How well do first-principles methods describe cubic ReO3 (Pm-3m)?

Plasma energy: calculated: DFT (r2SCAN) 5.87 eV; SOGGA 5.775 eV; vdW-DF 5.562 eV; RPBE 5.556 eV; DFT (PBEsol) 5.811 eV; DFT-LDA 5.814 eV; rev-vdW-DF2 5.604 eV; r2SCAN, from the Fermi surface 5.86 eV; SCAN 5.865 eV; r2SCAN+D3(BJ)-ATM 5.878 eV | measured: 5.5 eV
Density: calculated: DFT (PBEsol) 7.392 g/cm³; DFT (r2SCAN) 7.396 g/cm³; DFT (PBE) 7.23 g/cm³ | measured: 7.43 g/cm³; 7.38 g/cm³ (D0_9); 7.424 g/cm³ (cubic, 293 K, X-ray density)
Bulk modulus: calculated: SG4 258.1 GPa; DFT (PBEsol) 258.7 GPa; optB88-vdW 246.6 GPa; DFT (PBE) 242.9 GPa; DFT (r2SCAN) 266 GPa; PET-MAD-S 1.6 (machine-learned potential) 254.6 GPa; r2SCAN+SOC 265 GPa; PET-OMAD-S (machine-learned potential) 246.6 GPa | measured: 211 GPa (from measured elastic constants); 195.3 GPa (cubic, 293 K, adiabatic, Hill average from single-crystal elastic constants, resonance)